GdHgPb in P63/mmc
functional: PET-OMat-S (machine-learned potential)
volume: 27 Å3/atom

tetragonal Th2Ag in I4/mcm, #140
functional: r2SCAN
wavenumber of the lowest-lying optical phonon at the Brillouin zone centre (negative if imaginary): 54.85 cm^-1

KLaTi2O6 in P4/mmm
functional: PBEsol+U
volume: 12 Å3/atom

orthorhombic titanium(III) oxychloride in Pmmn, #59, (001) biaxial strain, ε = +3%
functional: rVV10
volume: 17 Å3/atom
measured: unstrained TiOCl (Pmmn): volume = 17.14 Å³/atom (diffraction)

beta-LiPb in Pm-3m, #221, -2.4% [110] uniaxial strain
functional: PBE
average DOS within approximately ±0.2 eV of the Fermi level: 0.341 states/eV per atom
mean magnitude of the group velocity on the Fermi surface: 13.81 10⁵ m/s

tetragonal PbSrTi2O6 in P4mm, #99
functional: MACE-MPA-0 (machine-learned potential)
remark: without LO-TO splitting
highest Γ-point phonon frequency: 812 cm^-1

orthorhombic GeSi11 in Pmm2, #25
functional: GFN1-xTB (tight binding)
CBM effective mass: 0.36 mₑ

orthorhombic Zn3SiTe in Pmmm, #47
functional: PET-MAD-S 1.6 (machine-learned potential)
remark: doubtful: it relaxed to a cell whose proportions differ from the given one's by over 8%
volume: 22 Å3/atom

rhombohedral CuBiTe2 in R-3m, #166
functional: PBEsol
volume: 26 Å3/atom

tellurium-I, (10-10) biaxial strain, ε = -0.75%
functional: PBE
volume: 35 Å3/atom
measured: unstrained Te (P3121): volume = 33.94 Å³/atom (diffraction)

trigonal InGa3Se3S in P3m1, #156, (0001) biaxial strain, ε = +1%
functional: HSE06@PBE
calculated E_g^dir: 1.159 eV

trigonal WSiGe in P3_212, #153, +1.5% strain along the [0001] axis, no transverse cell relaxation
functional: r2SCAN
wavenumber of the lowest-lying optical phonon at the Brillouin zone centre (negative if imaginary): 124.6 cm^-1

cubic Pb2MgIrO6 in Fm-3m, #225
functional: MACE-MPA-0 (machine-learned potential)
remark: without LO-TO splitting
highest Γ-point phonon frequency: 699 cm^-1

orthorhombic MnFe2Pd4Ni5 in Pmm2, #25, (001) biaxial strain, ε = -2%
functional: PET-OMat-S (machine-learned potential)
E(ε) − E(0): 7.014 meV/atom
mean in-plane normal stress in the tension-positive convention: -4.374 GPa

tetragonal LuBa2Cu3O6 in P4/mmm, #123, (110) biaxial strain, ε = +2%
functional: r2SCAN
length of lattice vector a: 3.842 Å
length of lattice vector c: 12.17 Å
D_calc: 6.810 g cm⁻³
mean nearest-neighbour distance: 2.069 Å
shortest Cu–neighbor distance in the first coordination shell: 1.802 Å
longest Cu–X distance (X = first-shell neighbor): 1.927 Å
measured: unstrained LuBa2Cu3O6 (P4/mmm): a = 3.84, c = 11.841 Å (diffraction)

hexagonal Na2Be2AsSb in P-6m2, #187
functional: PBEsol
volume: 21 Å3/atom